In experiments on YTaO4 (P2/c), the volume is 12.25 Å³/atom (diffraction). r2SCAN predicts that M'-yttrium orthotantalate (P2/c) has a volume per atom of 12.3 Å³ per atom.